1. Hf5SiN8 [I-4, no. 82], at 4 gigapascals: HSE06@PBE calculated band-gap energy 2.67 eV
2. SmS [Fm-3m]: MACE-MPA-0 (machine-learned potential) (remark: without LO-TO splitting) highest phonon wavenumber at q = 0 (without LO–TO splitting) 223 1/cm [experiment: highest zone-centre phonon = 185.5 cm⁻¹ (black (divalent) phase, single crystal, 295 K, infrared reflectivity)]
3. LuAgS2 [I41/amd], +0.8% biaxial strain in the (100) plane: PET-OMat-S (machine-learned potential) (remark: without LO-TO splitting) highest phonon wavenumber at q = 0 (without LO–TO splitting) 300 1/cm
4. ordered W0.25Mo0.75S1.25Se0.75 [Cm, no. 8], (100) in-plane biaxial strain of +1.5%: PET-MAD-S 1.6+D3(BJ) (machine-learned potential) mean atomic volume 19.3 Å^3/atom
5. ordered In0.5GaAl0.5O3 [Cm, no. 8], at 9 gigapascals: DFT-PBE (remark: doubtful) hole effective mass mh* harmonically averaged over directions 2.323 m_e
6. 3C-silicon carbide, (111) in-plane biaxial strain of +1%: DFT-PBE lowest optical phonon frequency at Γ (imaginary shown as negative) 756.1 1/cm, direction-averaged optical dielectric constant 7.035, n∞ (orientational average) 2.652, birefringence Δn (ne − no) -0.019 [experiment: unstrained SiC (3C, F-43m): electronic permittivity = 6.52; unstrained SiC (moissanite, P63mc): size of the birefringence = 0.043 (synthetic); unstrained SiC (β, F-43m): refractive index = 2.63 (at 589 nm)]
7. Li2IrIn [F-43m, no. 216]: DFT-PBEsol lowest optical phonon frequency at Γ (imaginary shown as negative) 151.9 1/cm
8. W2MoSi6 [C222, no. 21], (100) in-plane biaxial strain of +1.5%: DFT-PBEsol lowest optical phonon frequency at Γ (imaginary shown as negative) 148.2 1/cm
9. Ce2MnN2Cl2 [I4/mmm, no. 139]: DFT-PBEsol a 3.732 Å, unit-cell edge length c 16.11 Å, density ρ 6.423 g/cm3, ⟨dNN⟩ 2.369 Å, shortest N–X distance (X in the first shell) 1.866 Å, longest N–neighbour distance in the first coordination sphere 1.866 Å
10. ZnSn2GeO4 [Cm], -2.4% biaxial strain in the (100) plane: MACE-MPA-0 (machine-learned potential) E_strain 8.669 meV atom⁻¹, average of the two in-plane principal stresses (tension taken as positive) -3.596 GPa
11. Ge (germanium) [Ia-3, no. 206]: DFT-PBEsol mean atomic volume 21.0 Å^3/atom [experiment: Ge (Fd-3m): volume = 22.63 Å³/atom (diffraction)]
12. Y4PO4I [C2/m]: DFT (LDA) (remark: doubtful: it includes the strain energy of another functional's geometry) ΔHf -3.23 eV/atom
13. CaCdF4 [P4/mmm], -0.8% biaxial strain in the (100) plane: PET-OMAD-S+D3(BJ) (machine-learned potential) lowest optical phonon frequency at Γ (imaginary shown as negative) 126.3 1/cm
14. ordered In0.5Ga0.5AlS3 [Pm, no. 6]: PBE+D3(BJ) me* 0.38 m_e
15. Cu2O (cuprous oxide) [Pn-3m, no. 224]: BLYP mean atomic volume 13.9 Å^3/atom [experiment: volume = 12.97 Å³/atom (diffraction)]
16. ordered In0.25Ga0.375Al0.375N [Pm, no. 6], Pm configuration, 53% heteroatomic pairs: DFT-PBEsol mean atomic volume 12.0 Å^3/atom
17. HfNbGe2O8 [P-4m2, no. 115], at 1.5 gigapascals: MACE-MPA-0 (machine-learned potential) mean atomic volume 10.6 Å^3/atom
18. ordered Hf0.8Zr0.2N [R-3m, no. 166], (0001) in-plane biaxial strain of -1.5%: PET-MAD-S 1.6 (machine-learned potential) mean atomic volume 11.6 Å^3/atom
19. ordered Sn0.5Si0.5O2 [P2_1, no. 4], (010) in-plane biaxial strain of +1%: rigid-ion Morse (force field) (remark: doubtful: it relaxed to a cell whose proportions differ from the given one's by over 8%) E_strain 0.383 meV atom⁻¹, average of the two in-plane principal stresses (tension taken as positive) 0.390 GPa
20. ordered CuIn0.5Al0.5O2 [C2/m, no. 12]: DFT-PBEsol mean atomic volume 11.7 Å^3/atom
21. ZrNbRu2Si2 [Pm, no. 6], (010) biaxial strain, ε∥ = +2%, ε⊥ = 0: DFT-r2SCAN DOS within ~0.4 eV of EF 0.620 states/eV per atom, E_strain 17.76 meV atom⁻¹, average of the two in-plane principal stresses (tension taken as positive) 8.982 GPa
22. vacancy-ordered double perovskite cesium platinum iodide, (111) in-plane biaxial strain of +1.6%: DFT-PBEsol mean atomic volume 40.9 Å^3/atom [experiment: unstrained Cs2PtI6 (Fm-3m): volume = 38.59 Å³/atom (diffraction)]
23. LaSH [P4/nmm, no. 129]: DFT-PBE second-order elastic constant C44 44.11 GPa, Poisson's ratio from the Hill-averaged bulk and shear moduli 0.270, longitudinal sound velocity vl (polycrystalline) 4.911 km s⁻¹, S-wave velocity of the polycrystalline material 2.755 km s⁻¹, θD^el 347.1 K
24. AuCuZn2Si2 [F222]: DFT-PBEsol DOS within ~0.2 eV of EF 0.317 states/eV per atom